Calculated properties

[r²SCAN] Ti4InPb (C2/m), 2 + 2 superlattice: density = 7.558 g cm⁻³, mean nearest-neighbour distance = 2.877 angstrom, length of lattice vector a = 13.55 angstrom, lattice constant b = 3.840 angstrom, lattice constant c = 8.675 angstrom, lattice angle β of the conventional cell = 90.16 °
[r2SCAN+rVV10] ordered Sn0.5Ge0.5S0.25Se0.75 (Pm, No. 6), 4/4 SL: density = 5.428 g cm⁻³, mean nearest-neighbour distance = 2.589 angstrom, length of lattice vector a = 4.545 angstrom, lattice constant b = 3.920 angstrom, lattice constant c = 22.37 angstrom, lattice angle β of the conventional cell = 90.19 °
[r²SCAN] Cu2SnSTe2 (Imm2): density = 5.758 g cm⁻³, mean nearest-neighbour distance = 2.424 angstrom, length of lattice vector a = 4.256 angstrom, lattice constant b = 12.57 angstrom, lattice constant c = 5.745 angstrom, average nearest-neighbor distance around Sn (CN = 4) = 2.687 angstrom
[r²SCAN] LaFeAl3 (Pm-3m, No. 221): density = 4.823 g cm⁻³, mean nearest-neighbour distance = 2.470 angstrom, length of lattice vector a = 4.562 angstrom, average nearest-neighbor distance around Fe (CN = 6) = 2.281 angstrom
[HSE] SnPbMg2Se2Te2 (P3m1, No. 156), 1/1 SL: density = 5.111 g cm⁻³, mean nearest-neighbour distance = 2.763 angstrom, length of lattice vector a = 4.257 angstrom, lattice constant c = 16.30 angstrom, average nearest-neighbor distance around Sn (CN = 3) = 2.969 angstrom, average nearest-neighbor distance around Pb (CN = 3) = 3.004 angstrom
[r²SCAN] TiW2N (P4/nmm, No. 129): density = 13.77 g cm⁻³, mean nearest-neighbour distance = 2.201 angstrom, length of lattice vector a = 3.104 angstrom, lattice constant c = 10.75 angstrom, average nearest-neighbor distance around Ti (CN = 5) = 2.166 angstrom
[r²SCAN] ordered Ba0.5Ca0.5Mg0.75Cd0.25 (Cmm2, No. 35), 2/2 SL: density = 3.193 g cm⁻³, mean nearest-neighbour distance = 3.437 angstrom, length of lattice vector a = 8.252 angstrom, lattice constant b = 11.54 angstrom, lattice constant c = 11.80 angstrom, average nearest-neighbor distance around Ba (CN = 8) = 3.700 angstrom
[r²SCAN] CaCdO2 (P4/nmm, No. 129), 4/4 SL: density = 5.722 g cm⁻³, mean nearest-neighbour distance = 2.344 angstrom, length of lattice vector a = 3.367 angstrom, lattice constant c = 18.89 angstrom, average nearest-neighbor distance around Cd (CN = 6) = 2.365 angstrom, average nearest-neighbor distance around Ca (CN = 6) = 2.383 angstrom
[GGA-PBEsol] VFe2NiPt (P2/c, No. 13), 2/2 SL (remark: doubtful): density = 11.43 g cm⁻³, mean nearest-neighbour distance = 2.463 angstrom, length of lattice vector a = 5.790 angstrom, lattice constant b = 7.170 angstrom, lattice constant c = 8.146 angstrom, lattice angle β of the conventional cell = 134.3 °
[r²SCAN] ordered Ba0.5Sr0.5NiSn (Cm, No. 8), 1/1 SL: density = 6.049 g cm⁻³, mean nearest-neighbour distance = 2.666 angstrom, lattice constant b = 4.418 angstrom, lattice constant c = 5.867 angstrom, lattice angle β of the conventional cell = 100.2 °, ⟨dNN⟩ for Sr = 2.917 angstrom
[r²SCAN] Hf8VMo (P2/m, No. 10), 1/1 SL: density = 12.54 g cm⁻³, mean nearest-neighbour distance = 2.783 angstrom, length of lattice vector a = 3.130 angstrom, lattice constant b = 4.841 angstrom, lattice constant c = 13.76 angstrom, lattice angle β of the conventional cell = 90.02 °
[r²SCAN] ordered Hf2CTe0.5Se0.5 (R3m, No. 160), 1/1 SL: density = 11.77 g cm⁻³, mean nearest-neighbour distance = 2.441 angstrom, length of lattice vector a = 3.459 angstrom, lattice constant c = 38.59 angstrom, average nearest-neighbor distance around Se (CN = 6) = 2.775 angstrom, average nearest-neighbor distance around Te (CN = 6) = 2.929 angstrom
[r²SCAN] ordered AgAuSn0.5Ge0.5O2 (P-1, No. 2), 2/2 SL: density = 8.643 g cm⁻³, mean nearest-neighbour distance = 2.036 angstrom, length of lattice vector a = 6.068 angstrom, lattice constant b = 6.122 angstrom, lattice constant c = 9.041 angstrom, average nearest-neighbor distance around Ge (CN = 2) = 1.902 angstrom
[r²SCAN] Nb2Ru4TiAl (P4/mmm, No. 123), 1/1 SL: density = 9.300 g cm⁻³, mean nearest-neighbour distance = 2.679 angstrom, length of lattice vector a = 4.374 angstrom, lattice constant c = 6.207 angstrom, average nearest-neighbor distance around Al (CN = 8) = 2.677 angstrom, average nearest-neighbor distance around Ti (CN = 8) = 2.686 angstrom
[r²SCAN] hcp elemental silver (P63/mmc, No. 194): density = 10.33 g cm⁻³, mean nearest-neighbour distance = 2.903 angstrom, length of lattice vector a = 2.903 angstrom, lattice constant c = 4.753 angstrom, average nearest-neighbor distance around Ag (CN = 12) = 2.905 angstrom [lab value: a = 2.93, c = 4.79 Å (diffraction); Ag (phase not stated): density 10.5 g/cm³ (293 K, cubic)]
[r²SCAN] Zr2Ti2Ag (Cmme), 2 + 2 superlattice: density = 6.537 g cm⁻³, mean nearest-neighbour distance = 2.865 angstrom, length of lattice vector a = 4.369 angstrom, lattice constant b = 20.26 angstrom, lattice constant c = 8.862 angstrom, average nearest-neighbor distance around Zr (CN = 12) = 3.114 angstrom
[HSE] CaMgGeSiN4 (I-4, No. 82), 1/1 SL: density = 3.907 g cm⁻³, mean nearest-neighbour distance = 1.887 angstrom, length of lattice vector a = 5.053 angstrom, lattice constant c = 7.363 angstrom, average nearest-neighbor distance around Ca (CN = 4) = 2.350 angstrom, average nearest-neighbor distance around Mg (CN = 4) = 2.170 angstrom
[r²SCAN] LaScZr2P4 (P2/m, No. 10), 1/1 SL: density = 4.925 g cm⁻³, mean nearest-neighbour distance = 2.690 angstrom, length of lattice vector a = 6.681 angstrom, lattice constant b = 3.852 angstrom, lattice constant c = 6.796 angstrom, lattice angle β of the conventional cell = 109.1 °
[GGA-PBEsol] Ba2MgCu3P4 (P-4m2, No. 115): density = 5.509 g cm⁻³, mean nearest-neighbour distance = 2.622 angstrom, length of lattice vector a = 4.300 angstrom, lattice constant c = 10.00 angstrom, average nearest-neighbor distance around P (CN = 4) = 2.480 angstrom
[r²SCAN] MgMnSe2 (P4/nmm, No. 129), 4/4 SL (remark: not the ground state): density = 4.816 g cm⁻³, mean nearest-neighbour distance = 2.731 angstrom, length of lattice vector a = 3.867 angstrom, lattice constant c = 21.88 angstrom, average nearest-neighbor distance around Mg (CN = 6) = 2.735 angstrom, average nearest-neighbor distance around Mn (CN = 6) = 2.733 angstrom
[HSE] ordered CuAl0.5Ga0.5S2 (P2221, No. 17), 2/2 SL: density = 3.896 g cm⁻³, mean nearest-neighbour distance = 2.284 angstrom, length of lattice vector a = 5.348 angstrom, lattice constant b = 10.49 angstrom, lattice constant c = 5.351 angstrom, average nearest-neighbor distance around Ga (CN = 4) = 2.288 angstrom
[HSE] Ba2Mg2BiSbH2 (P21/m, No. 11), 2/2 SL: density = 5.226 g cm⁻³, mean nearest-neighbour distance = 2.789 angstrom, length of lattice vector a = 9.351 angstrom, lattice constant b = 4.677 angstrom, lattice constant c = 9.531 angstrom, lattice angle β of the conventional cell = 90.00 °
[r²SCAN] Sc4SbAsS2 (R-3m, No. 166), 2/2 SL: density = 4.530 g cm⁻³, mean nearest-neighbour distance = 2.689 angstrom, length of lattice vector a = 3.833 angstrom, lattice constant c = 76.15 angstrom, average nearest-neighbor distance around Sb (CN = 6) = 2.884 angstrom, average nearest-neighbor distance around As (CN = 6) = 2.688 angstrom
[GGA-PBEsol] ordered KZn0.5Cd0.5F3 (P4/mmm, No. 123), 2/2 SL: density = 4.038 g cm⁻³, mean nearest-neighbour distance = 2.244 angstrom, length of lattice vector a = 4.258 angstrom, lattice constant c = 16.79 angstrom, average nearest-neighbor distance around Zn (CN = 6) = 2.069 angstrom, average nearest-neighbor distance around Cd (CN = 6) = 2.168 angstrom
[HSE] La2SeSF2 (P21/m, No. 11), 2/2 SL: density = 5.988 g cm⁻³, mean nearest-neighbour distance = 2.705 angstrom, length of lattice vector a = 7.082 angstrom, lattice constant b = 4.083 angstrom, lattice constant c = 8.185 angstrom, lattice angle β of the conventional cell = 90.00 °
[r²SCAN] AgCu2Br4 (P-42m, No. 111): density = 4.874 g cm⁻³, mean nearest-neighbour distance = 2.453 angstrom, length of lattice vector a = 5.564 angstrom, lattice constant c = 6.103 angstrom, average nearest-neighbor distance around Br (CN = 3) = 2.498 angstrom
[r²SCAN] LaPdGa2Ge (Imm2, No. 44): density = 7.763 g cm⁻³, mean nearest-neighbour distance = 2.681 angstrom, length of lattice vector a = 4.229 angstrom, lattice constant b = 4.310 angstrom, lattice constant c = 10.74 angstrom, average nearest-neighbor distance around Ge (CN = 5) = 2.572 angstrom
[r2SCAN+D3(BJ)] ordered HfSnSSe2.5Te0.5 (P3m1, No. 156), 2/2 SL: density = 6.394 g cm⁻³, mean nearest-neighbour distance = 2.662 angstrom, length of lattice vector a = 3.772 angstrom, lattice constant c = 24.89 angstrom, average nearest-neighbor distance around Sn (CN = 6) = 2.674 angstrom, average nearest-neighbor distance around Hf (CN = 6) = 2.687 angstrom
[GGA-PBEsol] ordered BaZr0.5Ti0.5O3 (P4mm, No. 99), 2/2 SL: density = 6.212 g cm⁻³, mean nearest-neighbour distance = 2.178 angstrom, length of lattice vector a = 4.095 angstrom, lattice constant c = 16.25 angstrom, average nearest-neighbor distance around Ti (CN = 6) = 2.012 angstrom, average nearest-neighbor distance around Zr (CN = 6) = 2.072 angstrom
[r²SCAN] HfScGa4 (Pmmm, No. 47), 1/1 SL: density = 8.118 g cm⁻³, mean nearest-neighbour distance = 2.623 angstrom, length of lattice vector a = 3.266 angstrom, lattice constant b = 4.260 angstrom, lattice constant c = 7.386 angstrom, average nearest-neighbor distance around Sc (CN = 14) = 2.997 angstrom
[r²SCAN] YScN2 (P4/mmm, No. 123), 1/1 SL: density = 5.102 g cm⁻³, mean nearest-neighbour distance = 2.357 angstrom, length of lattice vector a = 3.343 angstrom, lattice constant c = 4.715 angstrom, average nearest-neighbor distance around Sc (CN = 6) = 2.362 angstrom, average nearest-neighbor distance around Y (CN = 6) = 2.362 angstrom
[GGA-PBEsol] MoWCoNi (P4/nmm, No. 129), 1/1 SL: density = 12.94 g cm⁻³, mean nearest-neighbour distance = 2.615 angstrom, length of lattice vector a = 3.718 angstrom, lattice constant c = 7.379 angstrom, average nearest-neighbor distance around Mo (CN = 12) = 2.625 angstrom, average nearest-neighbor distance around W (CN = 12) = 2.620 angstrom